Computed values

SrAg2Bi2 (P4/nmm) | r²SCAN | spin polarisation of the current, negative for the minority spin: 0.0 % | lowest plasma frequency of any direction: 1.53 eV | highest plasma frequency of any direction: 4.93 eV | resistivity times mean free path: 26.1 10⁻¹⁶ Ω m² | resistivity times mean free path, along the best axis: 18.5 10⁻¹⁶ Ω m² | resistivity times mean free path, along the worst axis: 148.7 10⁻¹⁶ Ω m²
W2Tc2Al11 (P-1) | r2SCAN, from the Fermi surface | mean plasma frequency: 1.87 eV
tetragonal Lu2RuZn (#123) | r²SCAN | volume: 19.2 Å³/atom
LiHgCd2 (Cmcm) | PBEsol, fully quasi-harmonic | mean linear thermal expansion at 300 K in the full quasi-harmonic approximation by PBEsol: 38.6 10⁻⁶/K
trigonal Li6CuSi2 (#164) | r²SCAN | formation energy: -0.12 eV/atom
Hf6Be16B7 (Fm-3m) | r²SCAN | volume: 9.7 Å³/atom
arsenopyrite-type RuSbTe | r2SCAN+rVV10 | static dielectric constant: 29.8
monoclinic NaSrMg2Rh (#11) | a learned potential, on a structure that the potential relaxed and DFT didn't | volume by a learned potential, on a structure that it relaxed and DFT didn't: 27.23 Å³ per atom | formation energy by a learned potential, on a structure that it relaxed and DFT didn't: -0.187 eV per atom | energy above rivals by a learned potential, on a structure that it relaxed and DFT didn't: 59 meV per atom
tetragonal ReSiP (#107) | r²SCAN | volume: 13.3 Å³/atom
cubic CaAg2 (#227) | phonons alone in r2SCAN, at 300 K | mean free path of electrons at 300 K in r2SCAN: 11.4 nm
Na2(NO3)(OH) (Cm) | r2SCAN+rVV10 | density: 2.21 g/cm³ | energy above competing phases: 24 meV/atom | cohesive energy: 3.78 eV/atom
cubic Ru2HfAl (#225) | linear response in PBEsol | electron-phonon coupling λ: 0.41
orthorhombic PtSnS (#29) | r2SCAN+rVV10 | hole mass in the heaviest direction: 0.76 mₑ | holes' distance to the next band at their edge: 0.73 eV | electrons' least distance to the next band, among the states near their edge: 0.26 eV | holes' least distance to the next band, among the states near their edge: 0.19 eV | distance from the electrons' edge to the other spin's: 0.00 eV | distance from the holes' edge to the other spin's: 0.00 eV
trigonal Na2Al2O(BO3)2 (#163) | r²SCAN | volume: 11.8 Å³/atom [observed: volume 11.78 Å³/atom (diffraction)]
trigonal PdHfS4 (#164) | optB86b-vdW | volume: 20.3 Å³/atom
rhombohedral Pb3Sb2 (#166) | linear response in PBEsol | electron-phonon coupling λ: 0.70